Calculations on Ba2HoTaO6 (space group I4/m) with r2SCAN yield a cell volume per atom of 15.0 Å³/atom.
Calculations on Ni₄Al₃Sn (space group #123) with r2SCAN yield a cell volume per atom of 12.6 Å³/atom.
Calculations on Ba₃MnSe₅ (space group #176) with r2SCAN+rVV10 yield a cell volume per atom of 29.0 Å³/atom.
Calculations on HI (space group #36) with HSE06+D3 yield a cell volume per atom of 28.1 Å³/atom. In the lab, HI (C2/c) shows a volume of 28.91 Å³/atom (diffraction).
With r2SCAN, we obtain for Li₂MgBi (space group #216) a cell volume per atom of 22.3 Å³/atom.
With r2SCAN+U+rVV10, we obtain for CaMnBr₄ (space group #43) a cell volume per atom of 29.1 Å³/atom.
Calculations on NaLaFeN2 (space group I4mm) with r2SCAN yield a cell volume per atom of 17.0 Å³/atom.
Calculations on Sc₅FeGe₂ (space group #140) with PBEsol yield a cell volume per atom of 18.7 Å³/atom.
With r2SCAN, we obtain for AcCdInO4 (space group Pca21) a cell volume per atom of 14.8 Å³/atom.
Calculations on LiNiGe (space group #216) with r2SCAN yield a cell volume per atom of 14.2 Å³/atom.
Calculations on AgScSe₂ (space group #186) with r2SCAN+rVV10 yield a cell volume per atom of 23.4 Å³/atom.
With r2SCAN, we obtain for Ca₄BiBr₅ (space group #12) a cell volume per atom of 34.1 Å³/atom.
With r2SCAN, we obtain for Lu₆Co₂₃ (space group #225) a cell volume per atom of 13.6 Å³/atom.
With r2SCAN, we obtain for Ta₂O₅ (space group #47) a cell volume per atom of 14.0 Å³/atom.
With r2SCAN+U, we obtain for Mn₃TiO₆ (space group #146) a cell volume per atom of 10.3 Å³/atom.
With PBE, we obtain for Ni3Sn-type MoRh₃ a cell volume per atom of 14.3 Å³/atom. When MoRh3 (P63/mmc) is measured, the volume is 14.02 Å³/atom (diffraction).
Calculations on CaCu₂Ge (space group #194) with r2SCAN yield a cell volume per atom of 18.4 Å³/atom.
Calculations on Sc₂PdAl₃ (space group #166) with r2SCAN yield a cell volume per atom of 17.4 Å³/atom.
Calculations on UPt₃B₂ (space group #191) with PBE yield a cell volume per atom of 14.4 Å³/atom.
Calculations on stishovite (SiO₂) (space group #136) with PBE yield a cell volume per atom of 8.1 Å³/atom. As measured, it has a volume of 7.76 Å³/atom (diffraction).
With r2SCAN+D4, we obtain for Zr₃Te₄Cl₄ (space group #156) a cell volume per atom of 31.2 Å³/atom.
With r2SCAN, we obtain for Gd₂ZrPt₂ (space group #148) a cell volume per atom of 23.4 Å³/atom.
With r2SCAN+rVV10, we obtain for Pd2I5Br (space group C2) a cell volume per atom of 31.7 Å³/atom.
Calculations on Np₂In₅Bi (space group #55) with r2SCAN yield a cell volume per atom of 26.1 Å³/atom.
With r2SCAN, we obtain for FeCoOsSi (space group F-43m) a cell volume per atom of 12.1 Å³/atom.
With PBE, we obtain for ordered Rb₀.₅Na₃.₅CoO₃ (space group #12) a cell volume per atom of 16.1 Å³/atom. In experiments on it, the volume is 15.90 Å³/atom (diffraction).
With HSE06+D3, we obtain for CsLa₂Cl₅ (space group #140) a cell volume per atom of 28.2 Å³/atom.
With HSE06, we obtain for Ba₆Cr₅SiO₁₆ (space group #146) a cell volume per atom of 14.4 Å³/atom.
With r2SCAN, we obtain for UMn₄B₄ (space group #71) a cell volume per atom of 10.2 Å³/atom.
With r2SCAN+rVV10, we obtain for CuMnF₄ (space group #12) a cell volume per atom of 12.0 Å³/atom.
Calculations on MnNiIrAl (space group #216) with r2SCAN yield a cell volume per atom of 13.1 Å³/atom.
With r2SCAN, we obtain for BaCo₂S₄ (space group #87) a cell volume per atom of 21.7 Å³/atom.